Simulation summary

With PBEsol, we obtain for tetragonal SrLa2Au [No. 99] a density of 7.237 g/cm³, a mean distance to the nearest neighbour of 3.287 Å, a lattice constant a of 3.763 Å, a lattice constant c of 9.113 Å and a mean distance from the Au site to its 8 nearest neighbours of 3.219 Å.

Calculations on MgScPdCu [F-43m] with r²SCAN yield a density of 6.019 g/cm³, a mean distance to the nearest neighbour of 2.778 Å, a lattice constant a of 6.415 Å and a mean distance from the Pd site to its 8 nearest neighbours of 2.778 Å.

With r²SCAN, we obtain for orthorhombic PtRh [No. 59] a density of 16.99 g/cm³, a mean distance to the nearest neighbour of 2.691 Å, a lattice constant a of 2.739 Å, a lattice constant b of 3.867 Å, a lattice constant c of 5.500 Å and a mean distance from the Rh site to its 12 nearest neighbours of 2.731 Å.

With HSE06, we obtain for tetragonal RbLiMgSe2 [No. 119] a density of 3.454 g/cm³, a mean distance to the nearest neighbour of 2.808 Å, a lattice constant a of 4.296 Å, a lattice constant c of 14.31 Å and a mean distance from the Rb site to its 20 nearest neighbours of 4.016 Å.

Calculations on trigonal Zr2SnPtS8 [No. 156] with r²SCAN+rVV10 yield a density of 4.783 g/cm³, a mean distance to the nearest neighbour of 2.522 Å, a lattice constant a of 3.635 Å, a lattice constant c of 22.84 Å and a mean distance from the Zr site to its 6 nearest neighbours of 2.557 Å.

With r²SCAN, we obtain for rhombohedral CuSnSbTe [No. 160] a density of 5.958 g/cm³, a mean distance to the nearest neighbour of 2.639 Å, a lattice constant a of 4.390 Å, a lattice constant c of 21.62 Å and a mean distance from the Sb site to its first shell of neighbours of 2.587 Å.

Calculations on orthorhombic RbLi5H4At2 [No. 21] with r²SCAN yield a density of 4.046 g/cm³, a mean distance to the nearest neighbour of 2.291 Å, a lattice constant a of 6.201 Å, a lattice constant b of 11.20 Å, a lattice constant c of 6.433 Å and a mean distance from the Rb site to its 4 nearest neighbours of 2.723 Å.

Calculations on tetragonal strontium aluminum tantalate [No. 87] with PBEsol yield a density of 6.787 g/cm³, a mean distance to the nearest neighbour of 2.075 Å, a lattice constant a of 5.493 Å, a lattice constant c of 7.771 Å and a mean distance from the Ta site to its 6 nearest neighbours of 1.977 Å.

Calculations on cubic Sr6SnS8 [No. 225] with r²SCAN yield a density of 3.499 g/cm³, a mean distance to the nearest neighbour of 2.821 Å, a lattice constant a of 11.96 Å and a mean distance from the Sr site to its 6 nearest neighbours of 3.004 Å.

Calculations on hexagonal HfTaCSb [No. 187] with r²SCAN yield a density of 12.40 g/cm³, a mean distance to the nearest neighbour of 2.423 Å, a lattice constant a of 3.411 Å, a lattice constant c of 13.11 Å and a mean distance from the Ta site to its 3 nearest neighbours of 2.240 Å.

With r²SCAN, we obtain for tetragonal BaAuCd3 [No. 107] a density of 8.238 g/cm³, a mean distance to the nearest neighbour of 2.979 Å, a lattice constant a of 4.665 Å, a lattice constant c of 12.44 Å and a mean distance from the Cd site to its first shell of neighbours of 2.891 Å.

Calculations on tetragonal Na4OBr2 [No. 139] with HSE06 yield a density of 2.918 g/cm³, a mean distance to the nearest neighbour of 2.457 Å, a lattice constant a of 4.515 Å, a lattice constant c of 14.95 Å and a mean distance from the Na site to its first shell of neighbours of 2.260 Å. As measured, Na4OBr2 (I4/mmm) has a = 4.521, c = 14.908 Å (diffraction).

Calculations on orthorhombic hafnium digermanide [No. 70] with r²SCAN yield a density of 10.19 g/cm³, a mean distance to the nearest neighbour of 2.707 Å, a lattice constant a of 5.231 Å, a lattice constant b of 8.914 Å, a lattice constant c of 9.057 Å and a mean distance from the Hf site to its 10 nearest neighbours of 2.890 Å.

With r²SCAN, we obtain for Ca2PtAu [Fm-3m] a density of 8.826 g/cm³, a mean distance to the nearest neighbour of 3.067 Å, a lattice constant a of 7.083 Å and a mean distance from the Pt site to its 8 nearest neighbours of 3.067 Å.

With r²SCAN, we obtain for monoclinic BaSr3CaO5 [No. 8] a density of 4.994 g/cm³, a mean distance to the nearest neighbour of 2.496 Å, a lattice constant a of 12.17 Å, a lattice constant b of 3.638 Å, a lattice constant c of 8.980 Å and a β of the conventional cell of 119.5 °.

With r²SCAN+D3(BJ), we obtain for TiSn3Se8 [P2/m] a density of 5.671 g/cm³, a mean distance to the nearest neighbour of 2.654 Å, a lattice constant a of 6.586 Å, a lattice constant b of 3.762 Å, a lattice constant c of 12.24 Å and a β of the conventional cell of 90.57 °.

With r²SCAN, we obtain for In5AlAs6 [R3] a density of 5.299 g/cm³, a mean distance to the nearest neighbour of 2.564 Å, a lattice constant a of 7.371 Å, a lattice constant c of 20.99 Å and a mean distance from the As site to its first shell of neighbours of 2.589 Å.

With r²SCAN, we obtain for tetragonal CrRh [No. 123] a density of 10.21 g/cm³, a mean distance to the nearest neighbour of 2.607 Å, a lattice constant a of 2.623 Å, a lattice constant c of 3.664 Å and a mean distance from the Cr site to its 12 nearest neighbours of 2.612 Å.

Calculations on cubic Be4TeO3 [No. 215] with r²SCAN yield a density of 4.226 g/cm³, a mean distance to the nearest neighbour of 1.860 Å, a lattice constant a of 4.365 Å, a mean distance from Te to its 4 nearest neighbours of 2.166 Å and a mean distance from O to its 4 nearest neighbours of 1.817 Å.

Calculations on hexagonal Ti3Pb [No. 194] with r²SCAN yield a density of 7.913 g/cm³, a mean distance to the nearest neighbour of 2.912 Å, a lattice constant a of 5.953 Å, a lattice constant c of 4.798 Å and a mean distance from the Pb site to its 12 nearest neighbours of 2.978 Å.

Calculations on rhombohedral ordered Mg0.75Zn0.25S [No. 160] with PBEsol yield a density of 2.557 g/cm³, a mean distance to the nearest neighbour of 2.394 Å, a lattice constant a of 3.935 Å, a lattice constant c of 38.73 Å and a mean distance from the Mg site to its 4 nearest neighbours of 2.430 Å.

Calculations on tetragonal ordered K0.5Rb0.5Au [No. 123] with r²SCAN yield a density of 6.671 g/cm³, a mean distance to the nearest neighbour of 3.429 Å, a lattice constant a of 4.027 Å, a lattice constant c of 7.959 Å and a mean distance from the K site to its 14 nearest neighbours of 3.652 Å.

With rVV10, we obtain for HfMoS2Te2 [P3m1] a density of 6.751 g/cm³, a mean distance to the nearest neighbour of 2.627 Å, a lattice constant a of 3.561 Å, a lattice constant c of 13.30 Å and a mean distance from the Mo site to its 6 nearest neighbours of 2.642 Å.

Calculations on NbMoCo2 [Cmmm] with r²SCAN yield a density of 9.639 g/cm³, a mean distance to the nearest neighbour of 2.638 Å, a lattice constant a of 5.361 Å, a lattice constant b of 7.326 Å, a lattice constant c of 2.691 Å and a mean distance from the Nb site to its 12 nearest neighbours of 2.654 Å.